crystal  symmetry  case  functional  remark  result  measured
alpha-cristobalite silica  No. 92  -  PBEsol  -  relative energy E$_{rel}$ (reference: Fddd structure) -11.72 meV/atom  -
Cl$_{6}$Cs$_{2}$GaLi  No. 166  -  MACE-MPA-0 (machine-learned potential)  -  lowest zone-center optical phonon frequency (negative if imaginary) 21.54 cm-1  -
ruthenium diboride  No. 70  -  PET-OMat-S (machine-learned potential)  -  cell volume per atom 9 A^3/atom  RuB2 (Pmmn): volume = 8.97 Å³/atom (diffraction)
Cu$_{3}$NbS$_{2}$Se$_{2}$  No. 35  -  PBEsol  -  reciprocal of the direction-averaged inverse hole effective mass 0.646 m0  -
ordered KTa$_{0.5}$Nb$_{0.5}$O$_{3}$  No. 225  -  LAK  doubtful: it includes the strain energy of another functional's geometry  relative energy E$_{rel}$ (reference: Amm2 structure) 3.08 meV/atom  -
RbAu3O2  P-3m1  -  HSE06@PBE  -  calculated direct band gap 2.811 eV  -
ordered Sn$_{0.5}$Ge$_{0.25}$Si$_{0.25}$O$_{2}$  No. 5  -  HSE06@PBE  -  calculated direct band gap 4.452 eV  -
Li3SbNi2O6  C2/c  -  PBE  doubtful  reciprocal of the direction-averaged inverse hole effective mass 8.617 m0  -
NbSTe$_{2}$Y$_{2}$  No. 164  -  SCAN  doubtful: it includes the strain energy of another functional's geometry  ΔE$_{f}$ -1.1 eV per atom  -
V3Al  Pm-3n  -  PBEsol  -  cell volume per atom 14 A^3/atom  -
AlGaO$_{3}$  No. 8  (100) plane strained biaxially by -1.5%  PBE0@PBE  -  calculated direct band gap 5.938 eV  AlGaO3 (alloy, R-3c): band gap = 6.45 eV (film, XPS energy-loss onset)
strontium titanate  No. 194  (0001) plane strained biaxially by +3.6%  PBE  -  cell volume per atom 13 A^3/atom  unstrained SrTiO3 (Pm-3m): volume = 11.85 Å³/atom (diffraction)
Si7C6Ge  R3m  at 8 GPa  GFN1-xTB (tight binding)  -  cell volume per atom 12 A^3/atom  -
fluorite-type Ga$_{2}$Pt  -  (001) biaxial strain, ε$_{∥}$ = +1.6%, ε$_{⊥}$ = 0  LDA  -  density of states within about 0.2 eV of the Fermi energy 0.406 states/eV per atom; average v$_{F}$ 10.04 10⁵ m/s; elastic strain energy 7.357 meV/atom; direction-averaged in-plane stress σ$_{ip}$ (positive for tension) 4.454 GPa  -
MnZn3SeTe3  Amm2  -  BLYP  -  reciprocal of the direction-averaged inverse hole effective mass 0.224 m0; highest spin moment of any atom 4.187 Bohr magnetons  -
NiPd  No. 166  (0001) plane strained biaxially by +0.75%  PBEsol  -  net magnetic moment μ 0.5 Bohr magnetons per atom  -
6H-silicon carbide  No. 186  initial space group P63mc  HSE06  -  calculated direct band gap 4.207 eV  SiC (3C, F-43m): smallest direct gap = 6.0 eV (298 K)
GeMgN$_{4}$Si$_{2}$  No. 82  at p = 4 GPa  PBEsol  -  unit-cell edge length a 4.824 angstrom; unit-cell edge length c 7.624 angstrom; mass density 3.915 g/cm³; avg. NN distance r$_{NN}$ 1.858 angstrom; d$_{min}$(Mg–first shell) 2.157 angstrom; distance from Mg to its farthest first-shell neighbor 2.157 angstrom  -
HfN  P63/mmc  -  PET-OMat-S (machine-learned potential)  -  cell volume per atom 12 A^3/atom  HfN (Fm-3m): volume = 11.53 Å³/atom (diffraction)
MgZnO2  P3m1  -  PBE  -  reciprocal of the direction-averaged inverse hole effective mass 0.846 m0  -
ordered Ba$_{0.5}$Sr$_{0.5}$ZrO$_{3}$  No. 225  shear strain of +2.25% between the [110] and [001] directions  rigid-ion Morse (force field)  -  elastic strain energy 1.788 meV/atom; shear stress τ 1.747 GPa  -
Al5As3Sb2  Imm2  -  PBE+D4  -  calculated E$_{g}$ 0.8 eV  -
CoCu2  Fm-3m  -  PBE  -  density of states within about 0.2 eV of the Fermi energy 1.712 states/eV per atom; average v$_{F}$ 1.623 10⁵ m/s; spin polarization near the Fermi level -79.85 %; highest spin moment of any atom 1.610 Bohr magnetons  -
Ge$_{3}$Sc$_{2}$Se$_{3}$Te$_{3}$  No. 12  [001] axis strained uniaxially by +0.8%  PBE  -  calculated E$_{g}$ 0.3 eV  -